Computed values

PET-MAD-S 1.6 (machine-learned potential) predicts that In5AlSb4As2 in #156 has a stiffness matrix element C44 of 18.54 GPa, a ν_VRH of 0.298, a calculated Vickers hardness (empirical relation) of 3.379 GPa, a speed of sound (longitudinal, polycrystalline) of 3.798 km/s, a polycrystalline transverse sound velocity of 2.035 km/s and a Debye temperature derived from elastic moduli of 213.8 K.
PET-OMAD-S (machine-learned potential) gives YCuOTe in #129 a stiffness matrix element C44 of 20.24 GPa, a ν_VRH of 0.317, a speed of sound (longitudinal, polycrystalline) of 4.205 km/s, a polycrystalline transverse sound velocity of 2.177 km/s and a Debye temperature derived from elastic moduli of 276.2 K.
MACE-MPA-0 (machine-learned potential) predicts that V2MoCu in P4/mmm has a stiffness matrix element C44 of 95.31 GPa, a ν_VRH of 0.332, a speed of sound (longitudinal, polycrystalline) of 5.838 km/s, a polycrystalline transverse sound velocity of 2.926 km/s and a Debye temperature derived from elastic moduli of 410.9 K.
DFT (PBEsol) predicts that FeNi7 in Fm-3m has a stiffness matrix element C44 of 153.2 GPa, a largest atomic spin magnetic moment of 2.808 Bohr magnetons, a ν_VRH of 0.293, a speed of sound (longitudinal, polycrystalline) of 6.380 km/s, a polycrystalline transverse sound velocity of 3.452 km/s and a Debye temperature derived from elastic moduli of 524.0 K.
MACE-MPA-0 (machine-learned potential) predicts that CaIrNiP2 in #119 has a stiffness matrix element C44 of 46.39 GPa, a ν_VRH of 0.289, a speed of sound (longitudinal, polycrystalline) of 4.400 km/s, a polycrystalline transverse sound velocity of 2.395 km/s and a Debye temperature derived from elastic moduli of 320.5 K.
MACE-MPA-0 (machine-learned potential) predicts that CaMgZn2Al2 in #164 has a stiffness matrix element C44 of 22.04 GPa, a ν_VRH of 0.251, a speed of sound (longitudinal, polycrystalline) of 4.960 km/s, a polycrystalline transverse sound velocity of 2.861 km/s and a Debye temperature derived from elastic moduli of 347.6 K.
MACE-MPA-0 (machine-learned potential) predicts that SrInB2O6 in #148 has a stiffness matrix element C44 of 27.29 GPa, a ν_VRH of 0.354, a speed of sound (longitudinal, polycrystalline) of 5.570 km/s, a polycrystalline transverse sound velocity of 2.646 km/s and a Debye temperature derived from elastic moduli of 376.4 K.
PET-OMat-S (machine-learned potential) gives Ta2W4Ru in #166 a stiffness matrix element C44 of 120.2 GPa, a ν_VRH of 0.310, a speed of sound (longitudinal, polycrystalline) of 4.904 km/s, a polycrystalline transverse sound velocity of 2.571 km/s and a Debye temperature derived from elastic moduli of 337.1 K.
MACE-MPA-0+D3(BJ) (machine-learned potential) predicts that Sr3W2O9 in R-3m has a stiffness matrix element C44 of 56.13 GPa, a frequency of the highest optical mode at Γ in the computed cell of 889.6 cm⁻¹, a ν_VRH of 0.272, a speed of sound (longitudinal, polycrystalline) of 5.510 km/s, a polycrystalline transverse sound velocity of 3.082 km/s and a Debye temperature derived from elastic moduli of 432.5 K.
MACE-MPA-0 (machine-learned potential) predicts that Pb2MgN6C6O6 in #148 has a stiffness matrix element C44 of 6.74 GPa and a ν_VRH of 0.366.
SevenNet-l3i5 (machine-learned potential) predicts that Sn5SSe3Te in #160 has a stiffness matrix element C44 of 17.12 GPa, a ν_VRH of 0.322, a speed of sound (longitudinal, polycrystalline) of 3.059 km/s, a polycrystalline transverse sound velocity of 1.569 km/s and a Debye temperature derived from elastic moduli of 171.4 K.
PET-MAD-S 1.6+D3(BJ) (machine-learned potential) predicts that ZnGa2SnO6 in #164 has a stiffness matrix element C44 of 26.07 GPa and a ν_VRH of 0.261.
EAM (force field) gives MoCu2Au2 in #164 a stiffness matrix element C44 of 29.75 GPa and a ν_VRH of 0.395.
PET-OMAD-S (machine-learned potential) gives Zr3Pd4As4 in #121 a stiffness matrix element C44 of 45.44 GPa, a ν_VRH of 0.355, a speed of sound (longitudinal, polycrystalline) of 4.541 km/s, a polycrystalline transverse sound velocity of 2.154 km/s and a Debye temperature derived from elastic moduli of 267.0 K.
MACE-MPA-0 (machine-learned potential) predicts that V2MoRu in #123 has a stiffness matrix element C44 of 76.46 GPa, a ν_VRH of 0.340, a speed of sound (longitudinal, polycrystalline) of 6.699 km/s, a polycrystalline transverse sound velocity of 3.301 km/s and a Debye temperature derived from elastic moduli of 455.7 K.
PET-OMAD-S (machine-learned potential) predicts that InAl3AsSb3 in #160 has a stiffness matrix element C44 of 22.20 GPa, a ν_VRH of 0.287, a calculated Vickers hardness (empirical relation) of 3.763 GPa, a speed of sound (longitudinal, polycrystalline) of 4.264 km/s, a polycrystalline transverse sound velocity of 2.330 km/s and a Debye temperature derived from elastic moduli of 252.5 K.
DFT (PBEsol) gives SnO2 in Fddd a stiffness matrix element C44 of 37.15 GPa, a frequency of the highest optical mode at Γ in the computed cell of 724.3 cm⁻¹, a ν_VRH of 0.352, a speed of sound (longitudinal, polycrystalline) of 6.017 km/s, a polycrystalline transverse sound velocity of 2.875 km/s and a Debye temperature derived from elastic moduli of 401.5 K. As measured, SnO2 (P42/mnm) has a Poisson's ratio of 0.29 (298 K) and a longitudinal speed of sound of 6.91 km/s (polycrystal, ultrasonic). As measured, SnO2 (rutile, P42/mnm) has a transverse speed of sound of 3.84 km/s and a Debye temperature of 563 K.
PET-OMAD-S (machine-learned potential) gives Sn4SiGe5 in #160 a stiffness matrix element C44 of 20.96 GPa, a ν_VRH of 0.302, a calculated Vickers hardness (empirical relation) of 3.574 GPa, a speed of sound (longitudinal, polycrystalline) of 3.953 km/s, a polycrystalline transverse sound velocity of 2.106 km/s and a Debye temperature derived from elastic moduli of 233.7 K.
DFT (PBEsol) gives Mo3IrCuAl3 in #156 a stiffness matrix element C44 of 51.97 GPa, a ν_VRH of 0.332, a speed of sound (longitudinal, polycrystalline) of 5.550 km/s, a polycrystalline transverse sound velocity of 2.785 km/s and a Debye temperature derived from elastic moduli of 373.7 K.
r2SCAN meta-GGA predicts that tetragonal SiS2 in I-42d has a stiffness matrix element C44 of 36.68 GPa, a ν_VRH of 0.207, a speed of sound (longitudinal, polycrystalline) of 5.108 km/s, a polycrystalline transverse sound velocity of 3.106 km/s and a Debye temperature derived from elastic moduli of 363.0 K.
SevenNet-0 (machine-learned potential) gives W2TaB2 in #127 a stiffness matrix element C44 of 93.94 GPa, a ν_VRH of 0.389, a speed of sound (longitudinal, polycrystalline) of 5.010 km/s, a polycrystalline transverse sound velocity of 2.138 km/s and a Debye temperature derived from elastic moduli of 313.6 K.
PET-OMat-S+D3(BJ) (machine-learned potential) gives LiSr2AgO4 in #123 a stiffness matrix element C44 of 36.67 GPa, a ν_VRH of 0.282, a speed of sound (longitudinal, polycrystalline) of 5.404 km/s, a polycrystalline transverse sound velocity of 2.978 km/s and a Debye temperature derived from elastic moduli of 411.4 K.
MACE-MPA-0 (machine-learned potential) predicts that Sc3MnIn2 in #123 has a stiffness matrix element C44 of 51.17 GPa, a ν_VRH of 0.216, a speed of sound (longitudinal, polycrystalline) of 4.245 km/s, a polycrystalline transverse sound velocity of 2.556 km/s and a Debye temperature derived from elastic moduli of 305.1 K.
SevenNet-l3i5 (machine-learned potential) predicts that FeCo2Pt in #123 has a stiffness matrix element C44 of 128.0 GPa, a ν_VRH of 0.325, a speed of sound (longitudinal, polycrystalline) of 5.671 km/s, a polycrystalline transverse sound velocity of 2.889 km/s and a Debye temperature derived from elastic moduli of 418.2 K.